{"formula": "Rh", "sg": "Fm-3m", "xc": "MACE-MPA-0 (machine-learned potential)", "vL (polycrystal) [km s⁻¹]": 6.413, "polycrystalline shear wave velocity [km s⁻¹]": 3.515, "Debye temperature derived from elastic moduli [K]": 482.4, "experiment": "longitudinal speed of sound 6 km/s, transverse speed of sound 3465 m/s (polycrystal, 293 K), Debye temperature 478 K (from the low-temperature heat capacity, on a sample of 99.98% purity)"}
{"formula": "Pb3SnHgS5", "sg": "R3m", "xc": "LDA", "remark": "doubtful: the gap is so narrow that the bands may be inverted", "electron band mass [m_e]": 0.14}
{"formula": "SrCu3Ge4O12", "sg": "Im-3", "xc": "PBEsol", "E_f [eV/atom]": -1.53}
{"formula": "rhombohedral LaAlO3", "sg": "R-3c", "xc": "HSE06", "computed Eg [eV]": 5.55, "experiment": "band gap 5.6 eV (perovskite)"}
{"formula": "AgCu2O4", "sg": "Imma", "xc": "r2SCAN", "R at 589 nm [%]": 35.80, "real refractive index (589 nm)": 2.756, "k at 589 nm": 1.751, "real refractive index (193 nm)": 1.672, "k at 193 nm": 1.010}
{"formula": "BeAg2PbSe4", "sg": "I-4", "xc": "HSE06", "remark": "doubtful: it includes the strain energy of another functional's geometry", "E_f [eV/atom]": -0.38}
{"formula": "Cu2HgGeSe3Te", "sg": "Ama2", "xc": "r2SCAN", "E_f [eV/atom]": -0.25}
{"formula": "LiFeHfSnO6", "sg": "R3", "xc": "PBEsol", "remark": "not the ground state", "computed Eg [eV]": 0.65}